| Crystal | Space group | Case | Theory | Remark | Result | experimental value |
|---|---|---|---|---|---|---|
| 3R-RhCuO₂ | - | - | r2SCAN | - | ρ_calc 7.04 g/cc; formation energy ΔEcp relative to the most competing phases -50 meV atom⁻¹; E_coh 4.56 eV atom⁻¹ | - |
| AgTe₃ | #123 | - | r2SCAN+rVV10 | - | ρ_calc 7.22 g/cc; formation energy ΔEcp relative to the most competing phases 39 meV atom⁻¹; E_coh 2.66 eV atom⁻¹; density of states at the Fermi level 0.48 per eV per atom | - |
| cubic YOF | #216 | - | r2SCAN+D4 | - | ΔHf -4.21 eV atom⁻¹ | YOF (R-3m): formation enthalpy = -4.266 eV/atom (powder, 298 K, oxide melt drop solution calorimetry) |
| Ge2TeSeS2 | C2 | - | r2SCAN+rVV10 | - | ΔHf -0.26 eV atom⁻¹ | - |
| Al₄Ni₅As | #123 | - | r2SCAN | - | magnetic moment per atom 0.00 μB/atom | - |
| BiBaNa | #189 | (101̄0) surface plane | r2SCAN+rVV10 | - | IP from the functional used for the slab 2.74 eV; electron affinity χ at the slab's level of theory 1.86 eV | - |
| Cd₂HgCl₆ | #2 | - | r2SCAN+D4 | - | ΔHf -1.21 eV atom⁻¹ | - |
| Ru₃LaC | #221 | (211) surface plane | r2SCAN | - | surface energy 2.02 J m⁻² | - |
| RuYb₂H₆ | #225 | (111) surface plane | r2SCAN+rVV10 | - | ionization potential 1.77 eV | - |
| SiC: 4H-SiC with 3 C and 1 H added, and 1 Si removed, in charge state +1, structure a91a34 | - | - | PBEsol | - | energy relative to the starting structure -0.54 eV | - |
| SnPtCaNa | #216 | (331) surface plane | r2SCAN | - | surface energy 0.45 J m⁻² | - |
| TlAl2AsS2 | P-4m2 | - | HSE06 | - | theoretical smallest direct band-gap energy Eg,dir 1.90 eV | - |
| GaBe₄SbTe₄ | #44 | - | r2SCAN+rVV10 | - | average volume per atom 23.6 A^3/atom | - |
| TiSi2-type TiGe₂ | - | compare: elements | LDA | - | volume in the local-density approximation 15.08 A^3/atom; formation energy in the local density approximation -0.523 eV atom⁻¹ | volume = 15.97 Å³/atom (diffraction) |
| Cu₂Ni₂Co | #166 | (0001) surface plane | RPBE | on (0001), nearest to Cu | Ea(H₂(g) dissociative adsorption, RPBE) 0.75 eV; RPBE transition-state energy for H₂ dissociation 0.75 eV; RPBE dissociative adsorption energy of H₂ (adjacent fragments) 0.19 eV | - |
| CrHg₂O₅ | #12 | - | r2SCAN+U | - | magnetic moment per atom 0.00 μB/atom | - |
| CoSc₂ | #140 | - | r2SCAN | - | average volume per atom 18.7 A^3/atom | volume = 19.04 Å³/atom (diffraction) |
| BeB2O4 | R-3 | - | r2SCAN | - | energy gain upon hole self-trapping 0.93 eV; depth of the in-gap state of the self-trapped hole 2.39 eV | - |
| Rh₃Sc₂Si₅ | #15 | - | r2SCAN | - | average volume per atom 15.4 A^3/atom | - |
| AcSBr | #166 | - | r2SCAN | - | theoretical smallest direct band-gap energy Eg,dir 3.66 eV | - |
| cubic LaH₃ | - | - | PBE | - | magnetic moment per atom 0.00 μB/atom | - |
| BeZnLi₄O₄ | #23 | - | r2SCAN | - | magnetic moment per atom 0.00 μB/atom | - |
| GaAu | #62 | (110) surface plane | r2SCAN | - | workfunction 4.46 eV | - |
| FeVAs₂ | #31 | (011) surface plane | PET-MAD, on a structure that it relaxed and DFT didn't | - | ΔE_ads of H* (MLFF energy, MLFF-optimised geometry) -0.66 eV; ΔE_ads of S* (MLFF energy, MLFF-optimised geometry) -2.03 eV; hydrogen adsorption energy minus sulfur adsorption energy with structures relaxed and evaluated by a machine-learning potential 1.37 eV | - |